Calculated properties

HSE06@PBE run on Al8AsP3Sb4 in R3m, #160 finished: computed smallest direct gap = 1.028 eV
LDA run on Pb4S2SeTe in Pm, #6 finished: computed smallest direct gap = 0.497 eV
PBE run on RbBa4Sb3O in I4/mcm, #140, with the lattice vectors of KBa4Sb3O finished: computed smallest direct gap = 1.038 eV
WC run on In5AlAs6 in P-4m2, #115, with the lattice vectors of In5AlP6 finished: computed smallest direct gap = 0.613 eV
PBE run on luzonite Ga3AlAs4 in P-43m, #215, pressure: 4 GPa finished: computed smallest direct gap = 0.860 eV; vs expt.: Ga0.75Al0.25As (alloy, F-43m): band gap = 1.81 eV (film, 300 K, direct, reflectivity)
GFN1-xTB (tight binding) run on GeSi9 in R3m, -2.25% biaxial strain in the (0001) plane, other dimensions held finished: computed smallest direct gap = 1.016 eV
PBE0@PBE run on HfSnO4 in R-3m, #166 finished: computed smallest direct gap = 4.985 eV
HSE06@PBE run on Ba3SnTa2O9 in P6_3/mmc, #194 finished: computed smallest direct gap = 3.370 eV
PBE run on cubic SrTiO3, +1% uniaxial strain parallel to [111] finished: computed smallest direct gap = 2.226 eV; vs expt.: unstrained SrTiO3 (cubic perovskite, Pm-3m): smallest direct gap = 3.75 eV
HSE06@PBE run on ferroelectric LiTaO3 in R3c, -1.5% uniaxial strain along [11-20] finished: computed smallest direct gap = 5.631 eV; vs expt.: unstrained LiTaO3 (R3c): smallest direct gap = 4.9 eV (298 K)
r²SCAN+D3(BJ)-ATM run on La2GeSiO7 in Cm finished: computed smallest direct gap = 4.947 eV
HSE06@PBE run on BaPbZr2O6 in Pmm2, -0.5% uniaxial strain along [010] finished: computed smallest direct gap = 5.093 eV
GLLB-SC run on Pb2ZrTiO6 in I4mm, #107, +1.5% biaxial strain in (001), no Poisson relaxation finished: computed smallest direct gap = 4.259 eV
HSE03 run on NaLiO8Cl2 in Amm2, #38, +1.2% (100) biaxial strain finished: computed smallest direct gap = 7.321 eV
PW91 run on InGaN2 in P3m1 (remark: doubtful: the gap is so narrow that the bands may be crossed or inverted) finished: computed smallest direct gap = 0.123 eV; vs expt.: In0.5Ga0.5N (alloy, wurtzite, P63mc): band gap = 1.75 eV (film, 295 K, optical absorption)
PBEsol run on BeCd4Se2Te3 in Cm, #8, -2% uniaxial strain parallel to [001] finished: computed smallest direct gap = 0.696 eV
SCAN run on CsCl-type CsBr, pressure: 3 GPa finished: computed smallest direct gap = 5.205 eV; vs expt.: CsBr (Pm-3m) at ambient pressure: band gap = 7.3 eV
GW (G₀W₀@PBE) run on Pb2AlNbO6 in P4/mmm, #123 finished: computed smallest direct gap = 2.232 eV
HSE03 run on Mg4SeTe3 in P-4m2, #115 finished: computed smallest direct gap = 2.833 eV
HSE06@PBE run on CdZnS2 in R3m, #160 finished: computed smallest direct gap = 2.306 eV
PBE0@PBE run on WO3 in P4/nmm, -0.5% biaxial strain in the (100) plane finished: computed smallest direct gap = 2.835 eV; vs expt.: unstrained WO3 (P21/c): smallest direct gap = 3.5 eV (direct optical gap, photoelectrochemical)
HSE06@PBE run on α-NaOH in Cmcm, #63, +1.5% (001) biaxial strain finished: computed smallest direct gap = 4.742 eV
r²SCAN+D3(BJ) run on BaI2 in P-62m, #189 finished: computed smallest direct gap = 3.428 eV
LDA run on ScInS3 in P3m1, #156 finished: computed smallest direct gap = 1.552 eV